Calculated properties

PBEsol predicts that GeSiO4 [P2_1/c] (uniaxial ε_[001] = +1.5%, ε⊥ = 0) has an average distance from each atom to its closest neighbor of 1.795 Å, a shortest Si–X distance (X in the first shell) of 1.760 Å and a maximum distance from Si to its first-shell neighbors of 1.855 Å.
CHGNet 0.3.0 (machine-learned potential) predicts that hawleyite (CdS) (+3% isotropic strain within the (001) plane) has an atomic volume of 26.5 Å3/atom. In experiments on unstrained CdS (F-43m), the volume is 24.81 Å³/atom (diffraction).
PET-MAD-S 1.6+D3(BJ) (machine-learned potential) gives TlAlPAs [P3m1] a lowest zone-center optical phonon frequency (negative if imaginary) of 54.22 1/cm.
r2SCAN+D3(BJ) predicts that Sb3Al4P4As3 [R3m] has a formation energy per atom of -0.21 eV/atom.
LDA gives Y4PSe3 [Pm-3m] (on the lattice of Y4PTe3) a calculated bandgap of 0.00 eV.
PET-MAD-S 1.6 (machine-learned potential) gives CdZnSeTe [R3m] (+0.8% isotropic strain within the (0001) plane) an energy difference ΔE with respect to the unstrained lattice of 1.019 meV atom⁻¹ and a mean in-plane stress (negative in compression) of 0.701 GPa.
PBEsol gives In3GaS4 [Cmmm] a volumetric mass density of 5.339 g/cm^3, an average distance from each atom to its closest neighbor of 2.735 Å, a cell length a of 7.840 Å, a b-axis lattice constant of 11.08 Å, a c-axis lattice parameter of 3.884 Å and an average nearest-neighbor distance at the 6-coordinate S site of 2.763 Å.
rigid-ion Morse (force field) gives Sn3SiO8 [P2/m] (5 GPa) an atomic volume of 10.8 Å3/atom.
rev-vdW-DF2 predicts that AuAlS2 [P4/mmm] (+1% biaxial strain in (010), no Poisson relaxation) has an average distance from each atom to its closest neighbor of 2.584 Å, a shortest Au–X distance (X in the first shell) of 2.584 Å and a maximum distance from Au to its first-shell neighbors of 2.628 Å.
PBEsol gives ilmenite-type ZnSiO3 an atomic volume of 9.1 Å3/atom. In the lab, ZnSiO3 (C2/c) shows a volume of 11.05 Å³/atom (diffraction).
PBE gives SnGeSi4N8 [Pm] (+2.4% biaxial strain in (001), no Poisson relaxation) a hole effective mass (harmonic mean over directions) of 1.245 m0 and a mean in-plane stress (negative in compression) of 9.325 GPa.
LDA predicts that MnFeCo2Ni4 [Pmm2] has a total magnetic moment per atom of 1.30 μ_B/atom.
PBE predicts that ZrPtSSe3 [P3m1] (remark: doubtful: it includes the strain energy of another functional's geometry) has a formation energy per atom of -0.91 eV/atom.
PW91+SOC gives LiPd2Cu [Fm-3m] (remark: doubtful) a density of states within about 0.2 eV of the Fermi energy of 0.413 states/eV per atom and a mean Fermi velocity ⟨vF⟩ of 2.758 10⁵ m/s.
LDA predicts that Mn2FePtNi12 [Pmmm] has a total magnetic moment per atom of 0.99 μ_B/atom.
PET-OMat-S (machine-learned potential) gives LaB6 [Pm-3m] (-1.5% strain applied along the [001] axis) an atomic volume of 10.1 Å3/atom. Measurements on unstrained LaB6 (Pm-3m) find a volume of 10.26 Å³/atom (diffraction).